## TlAg3Cu4Al8Te16 in I-4
HSEsol results
calculated Eg^SOC: 0.56 eV
density: 5.43 g/cc
formation energy with respect to competing phases: 60 meV/atom

## rhombohedral Fe4Co8GaSi3 in R-3m, rhombohedral
r2SCAN results
maximum on-site magnetic moment: 3.06 μ_B
saturation magnetization: 1.51 T
absolute value of the spin polarization at EF: 100 %
lowest energy among non-FM spin configurations, referenced to FM: 90 meV per magnetic atom

## tetragonal ordered MgSe0.5S0.5 in P-4m2, tetragonal
r2SCAN results
calculated electronic band gap: 3.47 eV

## NaCuHf2Se5 in Cmcm
HSE06 results
calculated minimum direct band gap: 1.30 eV
calculated Eg^SOC: 1.19 eV

## orthorhombic PbCu2S2 (102) surface in Pnma, orthorhombic
r²SCAN+rVV10 results
remark: perhaps lowered by a distortion
specific surface energy: 0.54 J/m^2

## orthorhombic Ni3B (110) surface in Pnma, orthorhombic, no spin
LDA results
specific surface energy: 2.89 J/m^2

## tetragonal CdZnGe2P4 (102) surface in I-4, tetragonal
r²SCAN+rVV10 results
specific surface energy: 0.96 J/m^2

## orthorhombic W15Rh48Cu in Fmm2, orthorhombic
r2SCAN results
bulk modulus K: 307 GPa

## orthorhombic InS in Pnnm, orthorhombic
HSE06 results
calculated minimum direct band gap: 2.55 eV
experiment: smallest direct gap 2.58 eV (orthorhombic, single crystal, 10 K, optical absorption)

## Sc3TiNi4 in P4/mmm, (110) surface
the study of adsorption in HSE06+D4 (starting from r²SCAN's structures) results
O adsorption energy (HSE06+D4): -2.67 eV

## BaPd5Sn3 in Cmcm, no spin
r2SCAN results
atomic volume: 21.7 Å^3/atom

## rhombohedral Ca3Cu2Al7 in R-3m, rhombohedral
r2SCAN results
formation energy: -0.36 eV atom⁻¹

## hexagonal HoGa2 in P6/mmm, hexagonal
r2SCAN results
remark: 4f levels left out
calculated electronic band gap: 0.00 eV

## tetragonal SrMn2P2 in I4/mmm, tetragonal
r²SCANh results
atomic volume: 20.4 Å^3/atom

## trigonal Co2Ga3 (11-20) surface in P-3m1, trigonal
r2SCAN results
specific surface energy: 1.41 J/m^2

## Mo31O45(TeO3) in R3
r²SCAN+U results
bulk modulus K: 193 GPa